DFT results

Crystal; Space group; System; Theory; Remark; Result; observed
trigonal lanthanum lutetium oxide (LaLuO3); P3m1, no. 156; -; GW (G0W0 from PBE); doubtful; calculated energy gap 5.34 eV; LaLuO3 (Pnma): optical gap 5.6 eV (at an unstated temperature, on a single crystal)
monoclinic ordered Mg0.5Cd0.5SnO3; Cm, no. 8; -1% uniaxial strain along [100]; PBE; -; "lattice constant a 11.70 angstrom; b lattice parameter 3.272 angstrom; lattice parameter c 7.439 angstrom; density 5.732 g/cm^3; ⟨dNN⟩ 2.053 angstrom; shortest bond length from O to its first coordination sphere 1.996 angstrom"; -
monoclinic Na2Co2Nb4O13; C2/m, no. 12; -; PBE+U; -; net spin moment 0.29 Bohr magnetons per atom; -
hexagonal TiReS2Se2; P-6m2, no. 187; -1.5% biaxial strain in the (0001) plane; PBE+D3(BJ); -; "DOS near EF (about ±0.2 eV) 0.783 states/eV per atom; spin polarisation of the electronic states near the Fermi level 28.74 %; E_strained − E_unstrained 4.197 meV atom⁻¹; average of the two in-plane principal stresses (tension taken as positive) -1.872 GPa"; -
orthorhombic La2YScO6; Amm2, no. 38; -; PBEsol; -; cell volume per atom 14.7 Å^3/atom; -
tetragonal Pd8In2Se; P4/mmm, no. 123; -; LDA; -; "lattice constant a 3.958 angstrom; lattice parameter c 10.86 angstrom; density 11.32 g/cm^3; ⟨dNN⟩ 2.644 angstrom"; a = 4.005, c = 10.952 Å (powder diffraction)
trigonal CdCu5O6; P3m1, no. 156; -; MACE-MPA-0 (machine-learned potential); -; "C44 12.12 GPa; Poisson's ratio (Voigt–Reuss–Hill average) 0.440; longitudinal wave velocity of the polycrystalline aggregate 4.786 km s⁻¹; polycrystalline shear wave velocity 1.569 km s⁻¹; Debye temperature derived from elastic moduli 230.0 K"; -
face-centered cubic palladium; -; -; r2SCAN; -; cell volume per atom 15.0 Å^3/atom; volume 14.71 Å³/atom (diffraction)
rhombohedral BiAlO3; R3m, no. 160; -; PBE; -; hole effective mass (harmonic mean over directions) 1.405 m_e; -
rhombohedral BiIn3O6; R3, no. 146; -; PBEsol; -; electron effective mass 0.78 m_e; -
monoclinic La4CuAlO8; C2/m, no. 12; +2.4% biaxial strain in the (010) plane; PBE+U; doubtful; hole effective mass (harmonic mean over directions) 1.878 m_e; -
TiMoGe2Si2; C2; +1.2% biaxial strain in the (100) plane; PET-OMat-S (machine-learned potential); -; "E_strained − E_unstrained 4.304 meV atom⁻¹; average of the two in-plane principal stresses (tension taken as positive) 3.885 GPa"; -
tetragonal silver antimony diselenide (AgSbSe2); P4/mmm, no. 123; -; r2SCAN+D4; -; calculated energy gap 0.00 eV; AgSbSe2 (Fm-3m): band gap 0.58 eV (298 K)
ZrTi2SnS8; -; sheet, +2% biaxial strain in its plane; GFN1-xTB (tight binding); -; "E_strained − E_unstrained 5.716 meV atom⁻¹; average in-plane stress σ2D (+ tensile, − compressive) 1.233 N/m"; -
monoclinic ordered Ge0.1Si0.9; Cm, no. 8; at 6 GPa; r2SCAN; doubtful; electron effective mass 0.26 m_e; -
NaInClI; P4/mmm; -; PBE; -; calculated smallest valence-to-conduction band gap at the same k-point 1.325 eV; -